HSE predicts that ordered Hg0.4Zn0.6S0.6Te0.4 [No. 160] has an energy of formation of -0.52 eV per atom.
SevenNet-l3i5 (machine-learned potential) gives PbBiO2F [P21/m] (+0.75% uniaxial strain along [001]) an energy relative to the unstrained cell of 0.118 meV/atom and a uniaxial stress, positive in tension of 0.252 GPa.
MACE-MPA-0 (machine-learned potential) predicts that Mg1 Mn6 Se5 Te2 [No. 160] (remark: not the ground state) has a bulk modulus of 41 GPa.
PET-OMat-S (machine-learned potential) gives Mg4NiRh [Cmmm] a lowest optical phonon at the zone centre (negative if imaginary) of 119.3 cm⁻¹.
GGA-PBEsol predicts that In3AlNP3 [Cm] has a volume of 21.0 Å³ per atom.
r²SCAN predicts that Ag1 Hf1 Nb1 O5 [No. 15] has a density of 6.068 g/cm³, a mean distance to the nearest neighbour of 1.944 Å, a lattice constant a of 7.897 Å, a lattice constant b of 9.014 Å, a lattice constant c of 7.874 Å and a β of the conventional cell of 116.2 °.
r2SCAN+rVV10 predicts that ordered In0.5Ga0.25Al0.25Sb0.5P0.5 [No. 1] (remark: doubtful: it includes the strain energy of another functional's geometry) has an energy of formation of -0.32 eV per atom.
r²SCAN gives Hf3ON [R3m] (on the lattice of Hf3CN) a resistivity times mean free path, ρλ (along c) of 8.518 10⁻¹⁶ Ω m².
HSE gives C5 Hf1 Si2 W2 [No. 160] an energy of formation of 0.29 eV per atom.
HSE gives Bi1 F5 Na2 O1 [No. 107] a lowest optical phonon at the zone centre (negative if imaginary) of -95.77 cm⁻¹.
DFT-LDA gives ordered In0.5Ga0.5S [No. 31] a lowest optical phonon at the zone centre (negative if imaginary) of 53.58 cm⁻¹.
MACE-MPA-0 (machine-learned potential) gives Pt6Te3Se [R3] (remark: without LO-TO splitting) a top optical phonon of 159 cm⁻¹.
rVV10 gives α-oxygen (O) a largest spin moment on one atom of 0.644 μB.
GGA-PBEsol predicts that C2 Ta1 V2 [No. 15] has a density of states within about 0.2 eV of the Fermi level of 0.546 states/eV per atom, a shear modulus (Hill average) of 138.4 GPa, a Young's modulus (Hill average) of 348.7 GPa, a Poisson's ratio (Hill average) of 0.260, a longitudinal speed of sound in a polycrystal of 6.764 km/s and a transverse speed of sound in a polycrystal of 3.853 km/s.
HSE gives VIr [P21/m] (on the lattice of NbIr) a calculated band gap of 0.00 eV.
GGA-PBEsol predicts that La2 O2 Sb1 [No. 139] has an energy of formation of -2.74 eV per atom.
As measured, BaNi2As2 (C2/m) has a band gap of 0 eV (a metal, no gap). HSE gives BaNi2As2 [C2/m] a calculated band gap of 0.00 eV.
r²SCAN predicts that ordered Mg0.75Cd0.25O [No. 47] has an energy of formation of -2.50 eV per atom.
GGA-PBEsol predicts that Ga1 I4 Na1 Rb2 [No. 10] has a lowest optical phonon at the zone centre (negative if imaginary) of 25.85 cm⁻¹, a mean electronic relative permittivity of 3.828 and a long-wavelength refractive index (mean over directions) of 1.957.
MS-B86bl predicts that Cu1 Mo1 Ni2 [No. 123] (using the MoPt2Cu cell parameters) (remark: doubtful) has a mean Fermi velocity of 3.295 10⁵ m/s.
GGA-PBEsol gives La2Ru4SiGe3N2 [Amm2] a volume of 16.8 Å³ per atom.
HSE predicts that Al1 Au4 Ti1 [No. 65] (remark: without LO-TO splitting) has a top optical phonon of 240 cm⁻¹.
Measurements on unstrained CaSnO3 (Pnma) find a static permittivity of 14 (ceramic). r²SCAN predicts that post-perovskite calcium tin oxide (uniaxial strain ∥ [100]: +2%) has a static permittivity of 13.0.
N12 predicts that Al1 Ga5 P4 Sb2 [No. 25] has a calculated smallest direct gap of 0.553 eV.